First-principles data

When a (0001) film of metallic silver (thickness ~7 Å, Au replacing the outermost Ag atoms) is calculated with PBE, the work function is 5.0 eV.
When niobium substituting for vanadium in a sheet of vanadium(IV) selenide (biaxial strain ε∥ = +1.5%, Nb doping level 25%) is calculated with PBE (remark: not the ground state; doubtful), the work function is 5.0 eV.
We ran PBE on the (110) surface of bcc Fe [Im-3m] (9.9 Å film) and found that its work function is 4.9 eV. In experiments on it, the work function is 5.05 eV (bcc, single crystal, (110) face).
When the (110) face of Y2PtZn [No. 123] (12.6-Å-thick slab) is calculated with PBE, the work function is 3.4 eV.
When the (010) face of NbWGe2Si2 [No. 38] (9.4-Å-thick slab) is calculated with PBEsol, the work function is 4.3 eV.
We ran r2SCAN on the (11-20) surface of PtPdNi2Si2 [P3m1] (5.8 Å film) and found that its work function is 5.0 eV.
When the (001) surface of Cu [Fm-3m] (5.4 Å film) is calculated with rVV10, the work function is 4.9 eV. In experiments on it, the work function is 4.59 eV (fcc, single crystal, (001) face).
We ran PBEsol on the (100) face of CoPtNi [No. 129] (5.3-Å-thick slab) and found that its work function is 5.2 eV.
When the (001) face of cubic cobalt monogermanide (4.6-Å-thick slab) is calculated with PBE, the work function is 4.4 eV.
When the (001) face of LiAg2 [No. 10] (6.9-Å-thick slab) is calculated with PBEsol, the work function is 4.1 eV.
We ran PBE+D3(BJ) on a sheet of 2H-tantalum disulphide (N = 2 layers) and found that its work function is 6.0 eV. Measurements on TaS2 (P63/mmc) find a work function of 5.6 eV.
We ran RPBE on the (100) face of manganese monophosphide [No. 62] (10.3-Å-thick slab) and found that its work function is 4.7 eV.